Computed values

compound, system, lab value, functional, volume [Å³/atom]
T2-MgAl2C2, under biaxial strain of -0.8% in the (11-20) plane, "unstrained MgAl2C2 (P-3m1): volume 11.49 Å³/atom (298 K, diffraction)", PET-OMat-S (machine-learned potential), 11.4